rock-salt hafnium(III) nitride by SevenNet-l3i5 (machine-learned potential) => volume 12 Å³/atom; vs observed: volume 11.53 Å³/atom (diffraction)
GaSe, sheet, two layers, turned 180°, Se over Ga by LDA => theoretical smallest direct gap 1.641 eV
MgScAu6 (space group P-6m2), 1 + 1 superlattice by r2SCAN => density of states within about 0.4 eV of the Fermi level 0.376 states/eV per atom
ordered Al₀.₅In₀.₅P₀.₅As₀.₅ (space group R3m) by LDA => mean electron mass 0.08 m_e
Mn₂Cd₂AsPI₂ (space group P3m1), superlattice with 1/1 periodicity by PBE => density of states within about 0.4 eV of the Fermi level 0.426 states/eV per atom, spin polarisation near the Fermi level -9.16 %, largest spin moment on one atom 3.942 μB
KLaHf2O6 (space group P4/mmm) by MACE-MPA-0+D3(BJ) (machine-learned potential) => shear modulus (Hill average) 92.15 GPa, Young's modulus (Hill average) 235.8 GPa, elastic constant C11 325.5 GPa, elastic constant C12 84.75 GPa, elastic constant C13 107.8 GPa, elastic constant C33 356.3 GPa
MgZnPI (space group Pc), superlattice with 2/2 periodicity by PBEsol => energy of formation -0.5 eV/atom
Mg₃SbAs (space group P2/c), superlattice with 2/2 periodicity by PET-MAD-S 1.6 (machine-learned potential) => bulk modulus 49 GPa
CoPtPdNi (space group Pmmm) by MACE-MPA-0 (machine-learned potential) => bulk modulus 202 GPa
ordered In₀.₅Ga₀.₅Se, two-dimensional (2D) nanosheet, bilayer, parallel stacking, Se over Se by LDA (remark: doubtful) => ionization energy 6.1 eV
NbRu2Al (space group P4/mmm) by revPBE (remark: doubtful: it includes the strain energy of another functional's geometry) => energy of formation -0.6 eV/atom
MoTe2, sheet, two layers, turned 180°, Te over Mo by PBE => theoretical smallest direct gap 1.081 eV
ordered SnS₀.₅Te₀.₅ (space group R3̄m) by HSE06 (remark: doubtful: the step to a band edge, which was taken from another method's bands, may not hold here) => theoretical band gap 0.0 eV
NaSbSe₂ (space group Pmmn) by PBE => energy of formation -0.6 eV/atom
ordered CoNiSi₀.₅Ge₁.₅ (space group P1), superlattice with 2/2 periodicity by PBEsol => density of states within about 0.4 eV of the Fermi level 0.396 states/eV per atom
ordered PbSi₀.₅Ge₀.₅C₂ (space group P3m1), superlattice with 1/1 periodicity by PET-OMat-S (machine-learned potential) => bulk modulus 124 GPa
MoB4 (space group Immm) by PBE => density of states within about 0.4 eV of the Fermi level 0.103 states/eV per atom
Ti2FeNiSn2 (space group P-4m2), 2 + 2 superlattice by PBE => volume 18 Å³/atom
MgSn₂I₃Br₃ (space group P31m), superlattice with 1/1 periodicity by PET-OMat-S+D3(BJ) (machine-learned potential) => bulk modulus 26 GPa
sodium silver chloride NaAgCl₂ (space group P4/mmm), superlattice with 1/1 periodicity by PBE => hole mass (harmonic mean over directions) 0.741 m_e, shear modulus (Hill average) 11.88 GPa, Young's modulus (Hill average) 31.83 GPa, Poisson's ratio (Hill average) 0.340, longitudinal speed of sound in a polycrystal 3.640 km/s, transverse speed of sound in a polycrystal 1.794 km/s
TiNbRu₄Al₂ intermetallic (space group P4/mmm), superlattice with 2/2 periodicity by SevenNet-0 (machine-learned potential) => energy of formation -0.7 eV/atom
NiSO, two-dimensional (2D) nanosheet, 2L, θ = 180°, O atop O by rev-vdW-DF2 => density of states within about 0.2 eV of the Fermi level 0.424 states/eV per atom, binding energy of the two layers 0.638 J/m²
Nb₆InPt intermetallic (space group Pm3̄), superlattice with 1/1 periodicity by PBEsol => energy of formation -0.2 eV/atom
FePdPt₂ intermetallic (space group P4/mmm) by PBEsol => energy of formation -0.2 eV/atom
GeSb₂Se₄, two-dimensional (2D) nanosheet, bilayer, one layer rotated by 180°, Se over deeper-lying Se by LDA (remark: doubtful) => work function 4.6 eV
Y₂Te₂Se, two-dimensional (2D) nanosheet, parallel-stacked bilayer, Te on top of Y by r2SCAN+D3(BJ)-ATM => ionization energy 6.1 eV
cobalt germanide Co₃Ge₂ (space group P6̄m2) by PBEsol => energy of formation -0.2 eV/atom
Al₂AsPS₄Se₄ (space group P4̄), superlattice with 2/2 periodicity by PBE+rVV10L => hole mass (harmonic mean over directions) 0.888 m_e
Ir₂Cu₃Ni₃ intermetallic (space group P2/c), superlattice with 2/2 periodicity by r2SCAN+rVV10 (remark: doubtful: it includes the strain energy of another functional's geometry) => energy of formation 0.1 eV/atom
LuTlPI, two-dimensional (2D) nanosheet, bilayer, one layer rotated by 180°, Tl directly above I by HSE06 (remark: doubtful: the run may have ended in a false, metastable or unconverged electronic or spin state) => electron affinity 3.2 eV
ordered AlSb₀.₅As₀.₅ (space group P4̄m2), superlattice with 1/1 periodicity by PBEsol => volume 26 Å³/atom
rutile (titanium(IV) oxide) by LDA => elastic constant C44 127.3 GPa, Poisson's ratio (Hill average) 0.307, longitudinal speed of sound in a polycrystal 9.548 km/s, transverse speed of sound in a polycrystal 5.039 km/s, elastic Debye temperature 777.0 K; vs observed: C44 124.4 GPa (rutile, single crystal, 298 K, adiabatic), Poisson's ratio 0.28 (296 K, purity 99.6%, sample density 4.01 g/cm3), longitudinal speed of sound 9.26 km/s (Voigt-Reuss-Hill average of measured elastic constants), transverse speed of sound 5.138 km/s (rutile, single crystal, 298 K, Hill average from single-crystal constants, ultrasonic pulse), Debye temperature 760 K (rutile)